Calculated properties

Experimentally, CsBr (CsCl structure, Pm-3m) at ambient pressure has a longitudinal speed of sound of 2.464 km/s (polycrystal, derived from elastic constants and density, VRH average). Experimentally, CsBr (CsCl type, Pm-3m) at ambient pressure has a transverse speed of sound of 1.413 km/s (single crystal, 286 K, Hill average of single-crystal constants, ultrasonic pulse) and a Debye temperature of 130 K (calorimetric). Experimentally, CsBr (Pm-3m) at ambient pressure has a C44 of 7.5 GPa (single crystal, 293 K, ultrasonic) and a Poisson's ratio of 0.27 (isotropic value compiled from measured elastic data). According to DFT (PBEsol), CsCl-type cesium bromide in Pm-3m (at a pressure of 2 GPa) has an elastic tensor component C44 of 15.58 GPa, a Poisson's ratio (Voigt–Reuss–Hill average) of 0.270, a longitudinal wave velocity of the polycrystalline aggregate of 2.965 km s⁻¹, a polycrystalline transverse sound velocity of 1.666 km s⁻¹ and a Debye temperature from elastic wave velocities of 169.1 K.